DFT results

DFT-HSE06 gives germanium-III a computed band gap of 0.9 eV.
DFT-HSE06 gives BeHgF4 in Fddd a computed band gap of 5.2 eV.
DFT-HSE06 predicts that SmHS in P63/mmc (remark: 4f levels left out) has a computed band gap of 2.8 eV.
LAK gives NaSrP in P-62m a computed band gap of 2.0 eV.
DFT-HSE06 predicts that K2BiNbO6 in Amm2 has a computed band gap of 0.5 eV.
DFT-r2SCAN gives MnK2O2 in Ibam a computed band gap of 1.4 eV.
DFT-r2SCAN gives PbNi3C in Pm-3m a computed band gap of 0.0 eV.
r2SCAN+U gives BiMnO(BO3) in Pnma a computed band gap of 2.0 eV.
DFT-PBEsol gives Pt2CrV in P4/mmm a computed band gap of 0.0 eV.
DFT-r2SCAN gives Cl2·2H2O in P21/c a computed band gap of 3.2 eV.
DFT-HSE06 gives LuInTe2 in P63/mmc a computed band gap of 0.0 eV.
DFT-HSE06 gives H2POI3 in Cm a computed band gap of 2.6 eV.
DFT-r2SCAN predicts that V4Zn2O in P4/mmm has a computed band gap of 0.0 eV.
G0W0 with spin-orbit coupling predicts that Sr2AsBr in R-3m has a computed band gap of 2.5 eV.
DFT-HSE06 predicts that BaCaIrH5 in P4mm has a computed band gap of 0.9 eV.
Measurements on NaAlMo2O8 (monoclinic, C2/c) find an optical gap of 4.5 eV (ceramic, diffuse reflectance). DFT-r2SCAN gives NaAlMo2O8 (sodium aluminum molybdate) in P-3m1 a computed band gap of 4.3 eV.
DFT-HSE06 gives CsTaCl6 (cesium hexachlorotantalate(V)) in F-43m a computed band gap of 4.0 eV.
In the lab, NaNbO3 (Pbcm) shows an optical gap of 3.5 eV (at an unstated temperature, by electron energy-loss spectroscopy, on a polycrystal). DFT-HSE06 predicts that NaNbO3 (sodium niobium oxide) in Fddd has a computed band gap of 5.1 eV.
Experimentally, BaSF (C2/m) has a band gap of 2.7 eV (optical reflectance). r2SCAN+rVV10 gives BaSF in Cmce a computed band gap of 2.2 eV.
r2SCAN+rVV10 predicts that HgRb3Cl5 in Fm-3m has a computed band gap of 3.3 eV.
DFT-r2SCAN predicts that Ca3Zn5Ge in C2/m has a computed band gap of 0.0 eV.
In the lab, LiB3O5 (Pna21) shows an optical gap of 8.0 eV (single crystal, absorption edge at 155 nm). DFT-HSE06 predicts that LiB3O5 in Amm2 has a computed band gap of 4.3 eV.
DFT-r2SCAN gives KRh2Sb2 in I4/mmm (no spin) a computed band gap of 0.0 eV.
DD-r2SCANH predicts that MgH5S3O11F3 in P1 has a computed band gap of 11.1 eV.